Simulation summary

Al3Pt2 (space group P-3m1); revPBE+D3; average volume per atom: 16 Å^3/atom
rhombohedral bismuth triiodide (space group R-3); r2SCAN+D4; computed minimum direct energy gap: 2.79 eV [expt.: smallest direct gap 1.96 eV (single crystal, spectroscopic ellipsometry)]